Simulation summary

Within r2SCAN meta-GGA, rock-salt MgSe is found to have a net moment of 0.00 μB/atom.
Within r2SCAN+U, the calcium manganese oxide Ca$_{2}$Mn$_{3}$O$_{8}$ (space group C2/m) is found to have a theoretical least direct gap of 2.15 eV.
the lithium nickel fluoride Li$_{2}$Ni$_{3}$F$_{8}$ (space group P4$_{3}$32) (couplings: orders-hse06, transition: Curie, tesla: 5) was studied in classical Monte Carlo in a field (on HSE06's couplings and r2SCAN+U's moments), where its peak entropy change in 5 T equals 40.8 J/(kg K) and its peak entropy change in 5 T per volume equals 158.6 mJ/(cm³ K).
the zirconium ruthenium silicide Zr$_{2}$Ru$_{5}$Si$_{3}$ (space group R$\bar{3}$m) was studied in r2SCAN meta-GGA, where its net moment equals 0.00 μB/atom.
Within r2SCAN meta-GGA, the lanthanum rhodium boride La$_{2}$Rh$_{5}$B$_{4}$ (space group Fmmm) is found to have a density of 8.85 g/cm³, an energy above competing phases of -18 meV/atom, a cohesive energy of 6.20 eV/atom and a states at Fermi level of 0.34 per eV per atom.
Within r2SCAN+rVV10, the (01$\bar{1}$2) face of InSbS$_{2}$ (space group R$\bar{3}$m) is found to have a surface energy of 0.23 J/m2.
the lutetium magnesium chromium sulfide LuMg$_{2}$Cr$_{3}$S$_{8}$ (space group R$\bar{3}$m) was studied in r2SCAN meta-GGA, where its theoretical band gap equals 1.78 eV.
The (110) face of Ga-1212 (Sr$_{2}$YCu$_{2}$GaO$_{7}$) was studied in r2SCAN meta-GGA (remark: may be polar), where its surface energy equals 1.24 J/m2.
Within r2SCAN meta-GGA, Ca$_{5}$Si$_{2}$N$_{6}$ (space group C2/m) is found to have a net moment of 0.00 μB/atom.
Within r2SCAN meta-GGA, Hf$_{4}$NbSn$_{3}$ intermetallic (space group I4/mcm) is found to have a shear modulus of 60 GPa and a Young's modulus of 156 GPa.
Pr3Rh2Ge3 (space group Cmcm) (no spin) was studied in r2SCAN meta-GGA, where its volume equals 22.8 Å³/atom.
Within r2SCANh, the potassium copper niobium sulfide KCu$_{2}$NbS$_{4}$ (space group Ama2) is found to have a theoretical band gap of 2.64 eV.
the strontium calcium iron oxide SrCaFe$_{4}$O$_{7}$ (space group Cc) was studied in derived from the RPA on the spins' coupling (on r2SCAN+U's orbitals), where its lead of the best antiparallel order over parallel spins by the RPA equals 121 meV per magnetic atom.
Fe$_{4}$Co intermetallic (space group Cmmm) was studied in r2SCAN meta-GGA, where its shear modulus equals 92 GPa and its Young's modulus equals 237 GPa.
Within r2SCAN meta-GGA, the (11-3) surface of La2CuAu2 (space group C2/m) is found to have a work function of 3.08 eV.
Ti2ZnN (space group P63/mmc) was studied in r2SCAN meta-GGA, where its shear modulus equals 103 GPa and its Young's modulus equals 252 GPa.
Within HSE06 hybrid DFT, PbSb2O6 (space group P-31m) is found to have a theoretical band gap of 3.34 eV. As measured, it has a band gap of 3.54 eV (powder, UV-vis diffuse reflectance).
cyclodecasulfur (S) was studied in r2SCAN+rVV10, where its shear modulus equals 5 GPa and its Young's modulus equals 12 GPa. Experiment gives S (Fddd) a Young's modulus of 19.5 GPa. Experiment gives S (amorphous, glassy) a shear modulus of 2.1 GPa (273 K).
the titanium indium antimonide Ti$_{6}$InSb (space group Amm2) was studied in r2SCAN meta-GGA, where its net moment equals 0.00 μB/atom.
DyZnGa intermetallic (space group P6$_{3}$/mmc) was studied in r2SCAN meta-GGA, where its energy of formation equals -0.65 eV/atom.
the yttrium iron silicide YFe$_{2}$Si$_{2}$ (space group I4/mmm) (u: 6.5, double counting: fixed, bands: pbesol, kelvin: 600) was studied in PBEsol+DMFT at 600 K with U = 6.5 eV and a fixed double counting, where its magnetic ions' share of the states at the poorer edge of the gap by DMFT, taken as 0 if there is no gap or a wide band sets it equals 0.00 %.
CaAg$_{4}$Ga$_{2}$ intermetallic (space group P4$_{2}$/mnm) was studied in r2SCAN meta-GGA, where its density equals 7.49 g/cm³, its energy above competing phases equals 49 meV/atom, its cohesive energy equals 2.96 eV/atom and its states at Fermi level equals 0.36 per eV per atom.
Within r2SCAN+rVV10, Lu2Cu(SO4)2(TeO3)2 (space group P-1) is found to have a theoretical band gap of 1.67 eV.
Fe$_{7}$Ga$_{3}$ intermetallic (space group C2/m) was studied in r2SCAN meta-GGA, where its energy of formation equals -0.11 eV/atom.